Simulation summary

According to r2SCAN, Mg2AgGa intermetallic [Fm-3m, no. 225] has a calculated band gap Eg of 0.00 eV. According to HSE06, NaBaSb [Pnma] has a calculated band gap Eg of 1.38 eV. According to r2SCAN, TaRuSb [F-43m] has a calculated band gap Eg of 0.86 eV. At the HSE06 level, the sodium tantalum selenide NaTaSe2 [P6_3/mmc, no. 194] shows a calculated band gap Eg of 0.91 eV. Measurements on ZrSnSe3 (orthorhombic needle-like phase, Pnma) find a band gap of 1.0 eV (single crystal, 300 K, spectroscopic ellipsometry). According to HSE06+D3, the zirconium tin selenide ZrSnSe3 [R3m, no. 160] has a calculated band gap Eg of 0.00 eV. As measured, GeS (orthorhombic layered alpha-GeS, Pnma) has a band gap of 1.69 eV (0 K, optical absorption). At the HSE06 level, GeS [R3m] shows a calculated band gap Eg of 1.92 eV. At the r2SCAN level, LiMg2Au [P63/mmc] shows a calculated band gap Eg of 0.00 eV. According to r2SCAN, YIrGa [Pnma] has a calculated band gap Eg of 0.00 eV. According to HSE06, the cesium copper titanium selenide Cs2Cu2TiSe4 [P4_2/mcm, no. 132] has a calculated band gap Eg of 2.24 eV. At the r2SCAN level, the palladium vanadium oxide PdV2O6 [P2/m, no. 10] shows a calculated band gap Eg of 0.85 eV. At the HSE06 level, the lithium thorium copper arsenide LiThCuAs2 [P3m1, no. 156] shows a calculated band gap Eg of 0.91 eV. At the HSE06 level, BiOS2Y [P4/nmm, no. 129] shows a calculated band gap Eg of 1.10 eV. Measurements on FeSe2 (orthorhombic, Pnnm) find a band gap of 1.0 eV. According to r2SCAN, pyrite-type iron diselenide has a calculated band gap Eg of 0.46 eV. According to HSE06, the cesium cadmium titanium selenide Cs2CdTiSe4 [Imm2, no. 44] has a calculated band gap Eg of 2.98 eV. According to HSE06, CaZrF6 [P42/m] has a calculated band gap Eg of 8.77 eV. At the HSE06 level, AgGaSiTe4 [I-4, no. 82] shows a calculated band gap Eg of 1.84 eV. At the r2SCAN level, AsCuSSi [Pca2_1, no. 29] shows a calculated band gap Eg of 1.01 eV. According to HSE06, LiBiTe2 [R-3m] has a calculated band gap Eg of 1.59 eV. In experiments on SiTe (amorphous), the optical gap is 1.24 eV (mobility edge to mobility edge transition, pump-probe reflectivity). According to r²SCAN+rVV10, silicon monotelluride [R3m, no. 160] (without spin polarization) has a calculated band gap Eg of 0.00 eV. As measured, LiTaO3 (R3c) has a band gap of 4.7 eV. According to HSE06, LiNbO3-type lithium tantalate has a calculated band gap Eg of 5.43 eV. Experimentally, Zn(OH)F (Pna21) has an optical gap of 3.6 eV (298 K, direct transition assumed, UV-Vis Tauc plot). At the HSE06 level, Zn(OH)F [Pnma] shows a calculated band gap Eg of 4.87 eV. According to HSE06, CaMg2Bi2 [P63/mmc] has a calculated band gap Eg of 0.78 eV. At the HSE06 level, BOF [Pca21] shows a calculated band gap Eg of 11.19 eV. At the r2SCAN level, Ra2GaSi3H [P3m1] shows a calculated band gap Eg of 0.00 eV.